r2SCAN+D3(BJ) predicts that AgGaP₂Se₂S₄ (P1) has a V/N of 21.5 A^3/atom. PBEsol predicts that CdHg₃S₃Te (R3m) has a V/N of 27.3 A^3/atom. r2SCAN gives VNbC₂ (P6̄m2) a V/N of 11.9 A^3/atom. PBEsol predicts that SnSi₃CGe₃ (R3m) has a V/N of 19.8 A^3/atom. r2SCAN predicts that LuOH (R3̄m) has a V/N of 11.7 A^3/atom. MEAM (force field) gives L11 PtCu (+1.5% biaxial strain in the (11-20) plane) a V/N of 14.0 A^3/atom. OFR2 predicts that LaYGeSe (R3m) has a V/N of 26.6 A^3/atom. PBEsol gives cubic BaZrO3 (Pm-3m) a V/N of 14.6 A^3/atom. Experiment gives it a volume of 14.73 Å³/atom (diffraction).